First-principles data

At the PBEsol level, KOsF6 (potassium hexafluoroosmate(V)) [No. 148] shows a largest single-site spin moment (m_max) of 2.168 μB.
At the HSE06 level, the (010) surface of BaNiF4 (barium nickel fluoride) [No. 36] (21.6 Å thick film) shows a largest single-site spin moment (m_max) of 1.800 μB.
At the r²SCAN+rVV10 level, γ-manganese dioxide [No. 12] (remark: not the ground state) shows a largest single-site spin moment (m_max) of 2.643 μB. Experiment gives MnO2 (P42/mnm) an ordered moment of 2.34 μB (for Mn).
According to r²SCAN+D4, Bi4Sr8Rb4O19F [No. 69] (remark: doubtful: the moment doesn't fit the electron count, so bands are partly filled on this k-mesh) has a largest single-site spin moment (m_max) of 0.074 μB.
At the PBEsol level, Mn2LiNaCl6 [No. 146] shows a largest single-site spin moment (m_max) of 4.425 μB and an enthalpy of mixing ΔH_mix from the R-3 end members NaMnCl3 and LiMnCl3 of 4.737 meV per atom.
According to r²SCAN, a neutral O-site vacancy (2-fold site) in Cr2Sr3O8 [No. 166] (26 atoms/cell) (remark: doubtful: differences from other cells or methods may come from unequal k-meshes, smearings or other settings) has a largest single-site spin moment (m_max) of 1.829 μB.
At the HSE06 level, ReInBa2O6 [No. 225] shows a largest single-site spin moment (m_max) of 1.627 μB.
At the LDA level, a (001)-oriented film of NdTeCl (t ≈ 8 Å, outermost Te atoms replaced with S) shows a largest single-site spin moment (m_max) of 3.530 μB.
According to SCAN, substitutional Mo on the Al site in Rh2O3(II)-type aluminum oxide (12.5% Mo-doped) (remark: doubtful: differences from other cells or methods may come from unequal k-meshes, smearings or other settings) has a largest single-site spin moment (m_max) of 2.480 μB.
According to vdW-DF2, the NiRb2Cl5(100) surface [No. 107] (10.5 Å thick film) has a largest single-site spin moment (m_max) of 0.670 μB.
At the r²SCAN50 level, NiKCsCl5 [No. 44] shows a largest single-site spin moment (m_max) of 1.551 μB.
At the rVV10 level, a neutral Si self-interstitial in ordered Sn0.1Si0.9 [No. 82] (30 atoms/cell) shows a largest single-site spin moment (m_max) of 0.000 μB.
According to OFR2, Br substituting for O (3-fold site) in M-YTaO4 [C2/c] (1 in 16) (remark: doubtful: differences from other cells or methods may come from unequal k-meshes, smearings or other settings) has a largest single-site spin moment (m_max) of 0.462 μB.
At the SCAN+rVV10 level, SnZnCoO4 [No. 74] shows a largest single-site spin moment (m_max) of 2.666 μB.
At the HSE06 level, OsAcCaO6 [No. 149] shows a largest single-site spin moment (m_max) of 0.677 μB.
At the HISS level, K2TiFeO6 [P4mm] shows a largest single-site spin moment (m_max) of 2.753 μB.
According to HLE16, FeNaSe2O8 [No. 12] has a largest single-site spin moment (m_max) of 4.037 μB.
At the PBEsol level, TiHfMnIn2S6 [No. 5] shows a largest single-site spin moment (m_max) of 3.778 μB and an enthalpy of mixing ΔH_mix from the C2/m end members In2MnHf2S6 and In2MnTi2S6 of 6.404 meV per atom.
According to mBEEF, Al2Ga13TiAs16 [No. 146] has a largest single-site spin moment (m_max) of 0.833 μB.
According to r²SCAN, Hf substituting for Mo (site 2 of 2) in Zn3Mo2O9 [P21/m] (1 in 4) has a largest single-site spin moment (m_max) of 0.456 μB.
According to LDA, an isolated sheet of CoMnTe2 [No. 115] (1 ML) (remark: doubtful: the cells may be in different spin or electronic states, so their differences needn't come from the stated change) has a largest single-site spin moment (m_max) of 2.570 μB.
According to r²SCAN, RuIn15Sb16 [No. 217] has a largest single-site spin moment (m_max) of 0.628 μB.
According to PBEsol, Mn3LiNaTe4 [No. 8] has a largest single-site spin moment (m_max) of 4.139 μB and an enthalpy of mixing ΔH_mix from the Cm end members Na2Mn3Te4 and Li2Mn3Te4 of 2.479 meV per atom.
According to HSE06, substitutional C on the O site (site 3 of 3) in CaV2O6 (calcium metavanadate) [No. 12] (1 out of 18) (remark: doubtful: differences from other cells or methods may come from unequal k-meshes, smearings or other settings) has a largest single-site spin moment (m_max) of 0.916 μB.
At the PBEsol level, Cu2Te2O5Cl2 [No. 81] (remark: not the ground state) shows a largest single-site spin moment (m_max) of 0.581 μB. Experimentally, it has an ordered moment of 0.88 μB (single crystal, for Cu, 2 K, single-crystal neutron diffraction with polarimetry).
According to LDA+U, CrF5 [C2/c] (remark: doubtful: the run may have ended in a false, metastable or unconverged electronic or spin state) has a largest single-site spin moment (m_max) of 1.204 μB.
According to HSE12, PrBi2O4I [P4/mmm] (remark: doubtful: the run may have ended in a false, metastable or unconverged electronic or spin state) has a largest single-site spin moment (m_max) of 1.858 μB.
At the PBEsol level, a (100)-oriented film of CuRhSr2O6 (t ≈ 10 Å, outermost O atoms replaced with C) shows a largest single-site spin moment (m_max) of 0.934 μB.
According to r²SCAN+rVV10, MnSe (manganese selenide) [No. 38] has a largest single-site spin moment (m_max) of 4.327 μB.
At the HSE06 level, Cr2NbHf2N5 [No. 160] shows a largest single-site spin moment (m_max) of 2.682 μB.
According to PBEsol, the (110) surface of TaRuFeAl [F-43m] (4.2 Å film) has a largest single-site spin moment (m_max) of 0.586 μB.
According to r²SCAN, an isolated sheet of Pt3VS2Se6 has a largest single-site spin moment (m_max) of 1.294 μB.